DFT results

Te₂I (Pbam) by r²SCAN+D4 => cell volume per atom 35 Å³ per atom; vs experimental value: Te2I (Pnma): volume 35.98 Å³/atom (diffraction)
AlCu₂Mg (P3m1) by r2SCAN => cell volume per atom 14 Å³ per atom
AuLi₃Te₂ (Ibam) by r²SCAN+rVV10 => magnetic moment per atom 0.0 μ_B/atom
In₂TlSr (P4/mmm) by r²SCAN+rVV10, from the optical spectrum => intraband plasma frequency 7.35 eV
Rb3Mo2O6F3 (Cm) by r2SCAN => heat of formation -2.5 eV/atom
Pd5HgIn4 (P4/mmm) by r2SCAN => magnetic moment per atom 0.0 μ_B/atom
scheelite-type LuVO4 (I41/a) by r2SCAN => magnetic moment per atom 0.0 μ_B/atom
SCl₄ (P2/c) by r²SCAN+rVV10 => cell volume per atom 25 Å³ per atom
AlAgCs₂As₂ (Ibam) by r²SCAN+rVV10 => incompressibility 26 GPa
Ti2O3 (Cmcm), wavelength: 633, thickness: 10 by r²SCAN+rVV10 => solar absorptance of a flat surface 59 %, visible light transmittance of a film 10 nm thick 48 %, energy width of the hyperbolic regime 0.00 eV, ΔR between polarizations at 633 nm 24 points
Hg₂Ra₃ (P4/mbm) by r2SCAN => cell volume per atom 46 Å³ per atom
Sn₃Ho₄S₁₂ (R3c) by r²SCAN+rVV10 (remark: 4f levels left out) => calculated direct gap Eg^dir 1.90 eV
La₃CaSb₂ (I4mm) by isotropic Eliashberg theory in PBEsol => superconducting critical temperature Tc from the isotropic Eliashberg equations 1.8 K
Cu₃K₃S₄ (P6̄m2) by r2SCAN => mass per unit volume 2.95 g/cc, energy relative to the most stable decomposition products 103 meV atom⁻¹, cohesive energy of the solid 3.35 eV/atom, total DOS at the Fermi energy 0.42 per eV per atom
Zr₂MgCF₄ (R3̄m) by r²SCAN+rVV10, for the best-conducting or the mean polarisation => Epl of the lowest plasmon mode (best-conducting or average polarization) 2.58 eV
kesterite Ag2ZnGeS4 (I-4) by r2SCAN => maximum eigenvalue of the hole effective-mass tensor 1.25 m_e, energy separation between the highest and second-highest valence bands at the VBM k-point 0.22 eV, smallest vertical gap to the next band up among states near the conduction band edge 1.50 eV, minimum splitting between the top two valence bands near the VBM 0.16 eV, magnitude of the exchange splitting of the conduction band edge 0.00 eV, magnitude of the exchange splitting of the valence band edge 0.00 eV